Simulation summary

Pd substituting for Ag in Li2AgSn [F-43m] (1 in 8) was studied in PBE, where its density of states within about 0.4 eV of the Fermi level equals 0.279 states/eV per atom.
The (010) facet of orthorhombic RbTlTe [Pnma, orthorhombic] (5.1 Å thick) was studied in BLYP+D3(BJ) (remark: doubtful: it includes the strain energy of another functional's geometry), where its surface energy equals 0.36 J/m².
Within Tersoff (force field), orthorhombic tridymite (SiO2) [C2221] is found to have a volume of 15.7 Å³ per atom. When it is measured, the volume is 15.08 Å³/atom (diffraction).
A (11-20) film of ThPb (about 9 Å thick) was studied in PBEsol, where its work function equals 3.31 eV.
A Te dopant on a Se site (TeSe) in a sheet of In2SeS (site fraction 1/9) was studied in PET-OMat-S+D3(BJ) (machine-learned potential), where its substitution energy equals 0.56 eV.
Within HSE06@PBE, the (100) facet of tetragonal lanthanum oxide chloride [P4/nmm, tetragonal] (8.3 Å thick) is found to have a theoretical smallest direct gap of 6.253 eV.
Within PBE, a Hg dopant on a B site (HgB) (site 2 of 2) in tetragonal AlB3N4 [P-4m2, tetragonal] (x_Hg = 8.33%) is found to have a theoretical widest gap near the Fermi level of 2.308 eV and a theoretical gap between filled and empty levels of 0.000 eV.
Within rev-vdW-DF2, an In dopant on a Mo site (InMo) (site 1 of 4) in trigonal Mo4SSe4Te3 [P3m1, trigonal] (site fraction 1/12) is found to have a lattice constant a of 3.390 Å, a lattice constant c of 26.74 Å, a mean distance from the doped site to its 6 nearest neighbours of 2.856 Å and a change in volume per atom of 1.834 %.
The (11-20) surface of Al3NPAs [P3m1] (7.3 Å film) was studied in HSEsol, where its theoretical smallest direct gap equals 2.054 eV.
Within LDA, hexagonal NbMoSe4 [P-6m2, hexagonal] is found to have a density of states within about 0.4 eV of the Fermi level of 0.416 states/eV per atom.
A freestanding sheet of orthorhombic SnO (tin(II) oxide) [Pmn21, orthorhombic] (1L nanosheet) was studied in PET-OMAD-S+D3(BJ) (machine-learned potential), where its cleavage energy equals 0.60 J/m².
A neutral Ti-on-Pb antisite defect (TiPb) in tetragonal Pb2ZrTiO6 (lead zirconate titanate 50/50) [P4mm, tetragonal] (supercell size: 30 atoms, reference: pure elements) was studied in PBE, where its defect formation energy equals -1.16 eV.